Co₁₀Pd₅Ni (No. 6); EAM (force field); volume: 12.4 Å³ per atom
B1 GaSb; SevenNet-0 (machine-learned potential); volume: 24.3 Å³ per atom
ZnS (No. 194); PET-OMat-S (machine-learned potential); volume: 16.9 Å³ per atom; vs measured: ZnS (16-layer polytype, P63mc): volume 19.78 Å³/atom (diffraction)
Ta4VC5 (R-3m), +2% biaxial strain in the (0001) plane; DFT-PBE; volume: 11.1 Å³ per atom
Mo₃ReS₅Se₃ (No. 156), -0.8% biaxial strain in the (0001) plane; PBE+D3(BJ); volume: 17.9 Å³ per atom
Ba2HfO4 (I4/mmm), -2% uniaxial strain along [001]; DFT-PBEsol; volume: 16.3 Å³ per atom
Pb₅HgSe₅Te (No. 156); PET-OMat-S (machine-learned potential); volume: 37.0 Å³ per atom
RhAl5 (Amm2), -1.5% uniaxial strain along [010]; MACE-MPA-0 (machine-learned potential); volume: 14.9 Å³ per atom
PtSi (No. 225); DFT-PBE; volume: 16.1 Å³ per atom; vs measured: PtSi (Pnma): volume 14.79 Å³/atom (diffraction)
WMoS₄ (No. 187), -2% uniaxial strain along [1-100]; PBE+D3(BJ); volume: 17.1 Å³ per atom
ScAgTe₂ (No. 160); SevenNet-l3i5+D3(BJ) (machine-learned potential); volume: 28.5 Å³ per atom
hexagonal WC (No. 187); DFT-PBEsol; volume: 10.3 Å³ per atom; vs measured: volume 10.38 Å³/atom (diffraction)
CdHgSTe (P4/mmm), at 1.5 GPa; SevenNet-0 (machine-learned potential); volume: 25.1 Å³ per atom
AlB₃N₄ (No. 44); GFN1-xTB (tight binding) (remark: doubtful: it relaxed to a cell whose proportions differ from the given one's by over 8%); volume: 11.6 Å³ per atom
Ge2ZrTiO8 (P2), +0.75% biaxial strain in the (001) plane; MACE-MPA-0+D3(BJ) (machine-learned potential); volume: 11.9 Å³ per atom
MgZn₂O₃ (No. 156), -0.75% biaxial strain in the (10-10) plane; PET-OMat-S (machine-learned potential); volume: 12.3 Å³ per atom
YAl₃N₄ (No. 215); DFT-PBEsol; volume: 12.2 Å³ per atom
InGaAlN₃ (No. 156), at 3 GPa; DFT-PBE; volume: 12.5 Å³ per atom
Ga₆P₂AsSb₃ (No. 6), -0.8% biaxial strain in the (001) plane; PET-MAD-S 1.6 (machine-learned potential); volume: 24.5 Å³ per atom
GeSn₃S₅Se₃ (No. 6), -0.8% biaxial strain in the (001) plane; PET-MAD-S 1.6+D3(BJ) (machine-learned potential); volume: 23.0 Å³ per atom
Sn₂Ge₃Te₅ (No. 12); MACE-MPA-0 (machine-learned potential); volume: 29.2 Å³ per atom
BaSc₂ZrO₆ (No. 14); DFT-PBEsol; volume: 15.1 Å³ per atom
LaYH₂O₄ (No. 6); MACE-MPA-0 (machine-learned potential); volume: 12.5 Å³ per atom
AlTaO₄ (No. 1), Cm order with 62% unlike pairs; SevenNet-l3i5 (machine-learned potential); volume: 12.7 Å³ per atom; vs measured: AlTaO4 (C2/m): volume 11.73 Å³/atom (diffraction)